First-principles data

hybrid DFT (HSE06) run on trigonal Be₂HgSSe₂ (space group P3m1, No. 156) finished: cell volume per atom = 20 Å^3/atom
PET-MAD-S 1.6 (machine-learned potential) run on tetragonal Ag₂Ga₂Y (space group I4/mmm, No. 139) finished: cell volume per atom = 19 Å^3/atom
hybrid DFT (HSE06) run on rhombohedral Ba₂H₃In₃Sn₃Sr (space group R3, No. 146) finished: frequency of the highest optical mode at Γ in the computed cell = 1103 cm⁻¹, alloy formation enthalpy from the P3m1 parent compounds BaInSnH and SrInSnH = 0.088 meV per atom
LAK run on monoclinic B₆Mo₂Ta₃W (space group C2, No. 5) finished: DOS near EF (about ±0.4 eV) = 0.323 states/eV per atom
MACE-MPA-0 (machine-learned potential) run on Nb3WMo4 (space group P4/mmm) finished: lowest Γ-point phonon frequency excluding acoustic modes (imaginary reported as negative) = 61.25 cm⁻¹
DFT (r2SCAN) run on hexagonal MoP (molybdenum phosphide) (space group P6₃/mmc, No. 194) finished: cell volume per atom = 14 Å^3/atom; vs experiment: MoP (P-6m2): volume 14.35 Å³/atom (diffraction)
DFT (r2SCAN) run on trigonal Co₂CuNb₃ (space group P3̄m1, No. 164) finished: DOS near EF (about ±0.2 eV) = 0.811 states/eV per atom
DFT (LDA) run on cubic LiPdSiY (space group F4̄3m, No. 216) finished: mh* (harmonic average over directions) = 0.288 m₀
mTASK run on orthorhombic In₂S₃ (indium sulfide) (space group Imm2, No. 44), under uniaxial strain of +2% in the [100] direction finished: theoretical minimum direct energy gap = 2.534 eV; vs experiment: unstrained In2S3 (β, I41/amd): smallest direct gap 2.0 eV (300 K, optical)
DFT (r2SCAN) run on hexagonal C₂SSiV₄ (space group P6̄m2, No. 187) finished: ρph(300 K) in the ab plane = 33.70 μΩ·cm, 300 K lattice-scattering resistivity along c = 41.96 μΩ·cm, λ = 0.540, electron MFP at 300 K = 3.878 nm
MACE-MPA-0+D3(BJ) (machine-learned potential) run on KRb3Zn2Se4 (space group Cm) finished: Hill-averaged shear modulus GH = 7.41 GPa, VRH Young's modulus = 20.14 GPa, frequency of the highest optical mode at Γ in the computed cell = 214.9 cm⁻¹, alloy formation enthalpy from the Ibam parent compounds K₂ZnSe₂ and Rb₂ZnSe₂ = 2.202 meV per atom, ν_VRH = 0.358, speed of sound (longitudinal, polycrystalline) = 2.890 km s⁻¹
HSEsol+SOC run on tetragonal BaCaGa (space group P4/nmm, No. 129) finished: DOS near EF (about ±0.2 eV) = 0.544 states/eV per atom